Simulation summary

compound & symmetry & system & functional & remark & volume [Å³ per atom] & experiment \\
\hline
Al3As2Sb & I-4m2, no. 119 & 4 GPa & HSEsol & - & 23.3 & - \\
KCoO2 & P4/nmm & +2% biaxial strain in the (001) plane & GGA-PBEsol & not the ground state & 14.5 & unstrained KCoO2 (P4/nmm): volume 14.36 Å³/atom (diffraction) \\
MgCdZnTe3 & P63mc, no. 186 & - & GGA-PBEsol & - & 31.8 & - \\
ordered CdS0.875Se0.125 & P3m1, no. 156 & - & r2SCAN+rVV10 & - & 25.4 & - \\
Ni2Ge & P63/mmc & - & GGA-PBEsol & - & 11.4 & - \\
Sb2S2Se & R-3m & - & rVV10 & - & 26.2 & - \\
K2CaPbO4 & P2/m, no. 10 & - & r2SCAN+rVV10 & - & 15.5 & - \\
ordered Sc0.75In0.25N & Pm-3m, no. 221 & 3 GPa & GGA-PBEsol & - & 11.4 & - \\
Na2TiF6 & P-31m, no. 162 & - & rMS-RPBEl & - & 14.2 & Na2TiF6 (P-3m1): volume 13.93 Å³/atom (diffraction) \\
MgCdSi2Sb2As2 & C2 & - & GGA-PBEsol & - & 26.4 & - \\
In5Cu & P-3m1 & - & optB88-vdW & - & 24.9 & - \\
K2Mg2SbBi & P4mm, no. 99 & - & PET-OMat-S (machine-learned potential) & - & 33.7 & - \\
Hf2MnN & Cmcm, no. 63 & - & PET-OMat-S (machine-learned potential) & - & 14.9 & - \\
InAl3AsSb3 & R3m, no. 160 & - & SevenNet-0 (machine-learned potential) & - & 30.1 & - \\
B19 VPt & Pmma & +1.6% uniaxial strain along [010] & MEAM (force field) & - & 14.2 & unstrained VPt (P4/mmm): volume 14.08 Å³/atom (diffraction) \\
Ta3Pd2 & I4/mmm, no. 139 & (001) in-plane biaxial strain of +2% & r2SCAN+SOC & - & 17.0 & - \\
GaAlBAs3 & P3m1, no. 156 & 7.5 GPa & WC & - & 18.4 & - \\
TiNb2Pt & Ama2, no. 40 & - & HSE & - & 16.6 & - \\
Pt3Au2 & P-3m1, no. 164 & - & WC & - & 16.0 & - \\
LaAl2Si2 & P-3m1 & +2% biaxial strain in the (0001) plane & r²SCAN & - & 22.3 & - \\
MgRh2In & Fm-3m & - & r²SCAN & - & 15.6 & - \\
TaSi & Immm, no. 71 & - & r²SCAN & - & 16.4 & - \\
CaRu2GeAs & I4mm, no. 107 & - & DFT-LDA & - & 17.3 & - \\
Au5InP & P4/mmm & - & vdW-DF2 & - & 21.9 & - \\
CdSe & Fm-3m & - & rMS-RPBEl & - & 23.4 & CdSe (P63mc): volume 28.05 Å³/atom (diffraction) \\
Ag2ZnGeTe4 & I-42m & - & DFT-LDA & - & 28.9 & - \\
MgLaRhGe2 & I-4m2 & - & r²SCAN & - & 19.8 & - \\
Ti6InGaN2 & Fm-3m & - & LAK & - & 14.7 & - \\
AgRhCo4Al6 & I4/mmm, no. 139 & - & r2SCAN+rVV10 & - & 12.3 & - \\
BaSrSTe & R3m, no. 160 & - & r²SCAN & - & 35.2 & - \\
TiCu2Al & P63/mmc, no. 194 & - & r²SCAN & - & 13.9 & TiCu2Al (Fm-3m): volume 13.66 Å³/atom (diffraction) \\
high-pressure clinoenstatite (MgSiO3) & C2/c, no. 15 & (001) in-plane biaxial strain of -1.5% & rigid-ion Morse (force field) & - & 10.8 & unstrained MgSiO3 (Pbca): volume 10.39 Å³/atom (diffraction) \\